DFT results

Formula & Space group & Case & Method & Remark & Result & experiment \\
\hline
WC-type WN & - & - & PET-OMAD-S (machine-learned potential) & - & atomic volume 10 Å^3/atom & volume 10.23 Å³/atom (diffraction) \\
Mg$_{2}$AuAs & Fm-3m & - & optB88-vdW & - & speed of sound (longitudinal, polycrystalline) 3.937 km s⁻¹; aggregate shear-wave velocity V$_{S}$ 2.009 km s⁻¹; θ$_{D}$ from the mean sound velocity 251.7 K & - \\
SrZrF$_{6}$ & Fm-3m & - & PBEsol & without LO-TO splitting & highest phonon wavenumber at q = 0 (without LO–TO splitting) 611 cm⁻¹ & - \\
Ti$_{4}$Cd$_{3}$ & P6/mmm & - & HSE06 & - & calculated band gap 0.0 eV & - \\
RbGeAs & P3m1 & - & WC & - & calculated band gap 0.3 eV & - \\
Ca$_{4}$AsSeSCl & I-4m2 & uniaxially strained by +1% along [100] & r2SCAN+D3(BJ)-ATM & - & lowest q = 0 optical phonon frequency ν$_{opt}$ (minus sign if imaginary) 94.05 cm⁻¹; average ε$_{∞}$ 5.295; n$_{avg}$ (long-wavelength limit, mean over directions) 2.301 & - \\
Fr$_{2}$TiCl$_{6}$ & Fm-3m & - & HSE06 & - & calculated band gap 3.7 eV & - \\
CdIn$_{4}$P$_{4}$Se & R3m & - & r²SCAN & - & directionally averaged hole effective mass (harmonic mean) 0.189 m0 & - \\
HfCu$_{3}$Se$_{2}$S$_{2}$ & Cmm2 & - & r2SCAN-L & - & ΔH$_{f}$ -0.7 eV per atom & - \\
InMnGaF$_{6}$ & P312 & under biaxial strain of -3% in the (0001) plane & PBEsol+U & - & largest local spin magnetic moment μ$_{spin}$ 4.677 Bohr magnetons & - \\
TaMnRu$_{2}$ & P4/mmm & - & LDA & - & DOS within ~0.4 eV of E$_{F}$ 0.686 states/eV per atom; spin polarization near the Fermi level 21.33 %; largest local spin magnetic moment μ$_{spin}$ 3.073 Bohr magnetons & - \\
Ti$_{6}$PdSb$_{2}$ & P-62m & - & optB86b-vdW & - & DOS within ~0.2 eV of E$_{F}$ 0.844 states/eV per atom & - \\